The (100) surface plane of AuCu (Pmmn, No. 59) (film thickness 5.6 Å) was studied in PBE, where its work function equals 4.79 eV.
Within RPBE, the (100) surface plane of Mn2Fe2Co (C2/m, No. 12) (film thickness 17.2 Å) is found to have a work function of 3.50 eV.
Within r²SCAN, the (11-20) surface plane of hexagonal close-packed lutetium (film thickness 6.9 Å) is found to have a work function of 3.09 eV. As measured, Lu (P63/mmc) has a work function of 3.3 eV (experimental value quoted from Michaelson's 1977 compilation).
A two-dimensional (2D) nanosheet of nickel selenide (P4/nmm, No. 129) (2-layer-thick film) was studied in PBE+D3(BJ), where its work function equals 4.87 eV.
The (110) surface plane of β-NiMn (film thickness 10.3 Å) was studied in r²SCAN, where its work function equals 4.55 eV.
Within r²SCAN, the (100) surface plane of ZrTiGe2Si2 (C2, No. 5) (film thickness 8.7 Å) is found to have a work function of 4.04 eV.
A two-dimensional (2D) nanosheet of TaSnSeS3 was studied in WC, where its work function equals 5.39 eV.
The (110) surface of Au (Fm-3m) (17.3 Å film) was studied in PBEsol, where its work function equals 5.11 eV. Experimentally, it has a work function of 5.37 eV (fcc, (110) face).
Within optB88-vdW, a two-dimensional (2D) nanosheet of Ca2CuO2Br2 is found to have a work function of 5.47 eV.
Within PBEsol, a (11-20) thin film of zirconium (ca. 8 Å thick, outermost zirconium exchanged for hafnium) is found to have a work function of 3.22 eV.
The (010) surface of orthorhombic PtSi (Pnma) (7.2 Å film) was studied in PBEsol, where its work function equals 4.95 eV. As measured, PtSi (Pnma) has a work function of 5.4 eV (300 K).
Within PBEsol, the (110) surface of Ru2FePb (Fm-3m) (6.6 Å film) is found to have a work function of 4.42 eV.
The (100) surface plane of Pd2GeSi (Pmma, No. 51) (film thickness 4.9 Å) was studied in PBE, where its work function equals 4.67 eV.
Within LDA, the (11-20) surface plane of ScCu2N2I (P-6m2, No. 187) (film thickness 8.1 Å) is found to have a work function of 4.77 eV.
Within PBE, a (10-10) thin film of SnCu (with a thickness of about 11 Å) is found to have a work function of 4.31 eV.
The (001) surface plane of Ag2Cd (Immm, No. 71) (film thickness 4.5 Å) was studied in PBE, where its work function equals 4.15 eV.